{"compound": "NaCuO2", "space_group": "C2/m", "system": "F substituting for O, 8.33% F", "method": "DFT (PBE)", "remark": "doubtful: the moment doesn't fit the electron count, so bands are partly filled on this k-mesh", "net spin moment of the cell [μB]": 0.770, "largest spin moment on one atom [μB]": 0.204}
{"compound": "HfTiN2", "space_group": "Pmmn", "method": "DFT (PBE)", "volume [Å³/atom]": 11}
{"compound": "hexagonal tungsten carbide", "system": "O substituting for C, 1 in 18", "method": "DFT (PBEsol)", "substitution energy [eV]": -1.7}
{"compound": "ThNa₂F₆", "space_group": "P-62m, No. 189", "system": "neutral Th on the Na site, 27-atom cell, from the pure elements", "method": "r²SCAN+rVV10", "remark": "doubtful: it includes the strain energy of another functional's geometry", "defect formation energy [eV]": 3.4}
{"compound": "PtRuMn₂P₂", "space_group": "Pmn2₁, No. 31", "method": "DFT (PBEsol)", "lattice constant a [Å]": 3.631, "lattice constant b [Å]": 6.099, "lattice constant c [Å]": 7.083}
{"compound": "Al₄CuPt", "space_group": "Cmme, No. 67", "method": "PET-OMat-S (machine-learned potential)", "volume [Å³/atom]": 16}
{"compound": "Ga₃AlIn₂N₆", "space_group": "Cm, No. 8", "method": "PET-OMAD-S (machine-learned potential)", "volume [Å³/atom]": 12}
{"compound": "indium monoselenide (InSe)", "space_group": "R3m, No. 160", "system": "2D form, 3 layers", "method": "DFT (LDA)", "electron affinity [eV]": 5.0, "experiment": "InSe (layered, R3m): electron affinity = 4.45 eV (few layers)"}
{"compound": "NbSiAs", "space_group": "P4/nmm", "system": "(100) surface, 8.7 Å film", "method": "PET-MAD-S 1.6 (machine-learned potential)", "surface energy [J/m2]": 2.0}
{"compound": "GaAlAsSb", "space_group": "P3m1", "method": "DFT (PBE)", "shear modulus (Hill average) [GPa]": 33.24, "Young's modulus (Hill average) [GPa]": 83.12, "elastic constant C11 [GPa]": 105.2, "elastic constant C12 [GPa]": 35.72, "elastic constant C13 [GPa]": 24.39}
{"compound": "Ni₇Co₂Mn₃", "space_group": "P2/m, No. 10", "method": "DFT (PBEsol)", "volume [Å³/atom]": 11}
{"compound": "IrRu", "space_group": "P-6m2, No. 187", "system": "(11-20) face, 9.5 Å film", "method": "DFT (PBE)", "density of states within about 0.2 eV of the Fermi level [states/eV per atom]": 1.374}
{"compound": "SnFeMn₂", "space_group": "Ama2, No. 40", "system": "(100) face, 4.3 Å film", "method": "DFT (LDA)", "work function [eV]": 4.4}
{"compound": "antimony telluride (Sb₂Te₃)", "space_group": "R-3m, No. 166", "system": "2D form, 1 layer", "method": "PBE+D3(BJ)", "calculated band gap [eV]": 0.8, "experiment": "bulk Sb2Te3 (layered quintuple-layer structure, R-3m): band gap = 0.2 eV (scanning tunneling spectroscopy)"}
{"compound": "Al₃CuPt", "space_group": "P3m1, No. 156", "system": "(11-20) face, 8.5 Å film", "method": "DFT (PBE)", "density of states within about 0.2 eV of the Fermi level [states/eV per atom]": 0.293}
{"compound": "Mo6PtAl", "space_group": "Pm-3", "system": "neutral Pt-on-Al antisite, 32-atom cell, from the pure elements", "method": "LAK", "remark": "doubtful: it includes the strain energy of another functional's geometry", "defect formation energy [eV]": 1.0}